Calculations on B1 NaI(110) with r2SCAN+rVV10 yield a surface energy per unit area of 0.3 J/m2. With strained cells' stresses (PBEsol), we obtain for KHoS2 (P63/mmc, #194) (temperature: 300, carriers: holes, doping: 19) a P-wave modulus M as provided to AMSET of 88 GPa. Calculations on Nb3Se5Br7 (P21/m) with r2SCAN+rVV10 with independent particles and HSE06's gap, where absorption reaches 1 per μm (remark: by direct transitions alone, 0.58 eV above the indirect gap) yield a photon energy at α = 1 × 10⁴ cm⁻¹ of 2.47 eV. With r2SCAN+D3, we obtain for Li2NH (P21/m, #11) a theoretical E_g of 3.5 eV. With rev-vdW-DF2, we obtain for TaWTe2 (P-6, #174) a crystallographic density D_x of 9.29 g/cc, an energy above the convex hull of competing phases of 215 meV atom⁻¹ and a DOS at E_F of 0.65 per eV per atom. Calculations on TlLuSe2 (R-3m, #166) with r2SCAN yield a high-frequency relative permittivity of 7.42, a lowest zone-center optical phonon frequency of 40 cm⁻¹ and a maximum phonon frequency ω_max of 197 cm⁻¹. Calculations on Ag3Ta3O6(BO3)2 (P-62m, #189) with r2SCAN yield a high-frequency relative permittivity of 4.58, a lowest optic-mode frequency ω_opt,min of -60 cm⁻¹ and a highest zone-centre vibrational frequency including the LO shift of 1424 cm⁻¹. With HSE06, we obtain for Th2PON (I-4m2, #119) a theoretical E_g of 1.4 eV. With r2SCAN+rVV10, we obtain for ThCl3 (P63/m) (no spin) a crystallographic density D_x of 5.45 g/cc, an atomization energy per atom of 4.93 eV per atom and a DOS at E_F of 0.268 per eV per atom. With r2SCAN+D3, we obtain for NaNH2 (Amm2, #38) a V/N of 9 A^3/atom. Measurements on NaNH2 (Fddd) find a volume of 11.79 Å³/atom (diffraction). With r2SCAN, we obtain for NdTiNbO6 (P21/c) an optical dielectric constant calculated with r2SCAN of 5.39. With r2SCAN, we obtain for LaCdTl (P-62m) a crystallographic density D_x of 8.91 g/cc, an energy above the convex hull of competing phases of 35 meV atom⁻¹, an atomization energy per atom of 2.85 eV per atom and a DOS at E_F of 0.10 per eV per atom. Calculations on YbPtGe (Pnma) with r2SCAN yield a theoretical E_g of 0.0 eV. Measurements on YbPtGe (Pnma) find a band gap of 0 eV (a metal, no gap). With r2SCAN+rVV10, we obtain for MgBeBr4 (C2/m, #12) (remark: without LO-TO splitting) a highest optical phonon frequency at Γ of 536 cm⁻¹. Calculations on AlAsO4 (Cmmm) with Pollmann-Büttner model on r2SCAN, with the ions' screening yield a binding energy of the direct exciton including lattice screening of 0.0574 eV and a radius of the direct exciton with lattice screening of 10.3 Å. With vdW-DF-cx, we obtain for InNbO2Cl2 (Amm2) an enthalpy of formation of -1.8 eV per atom.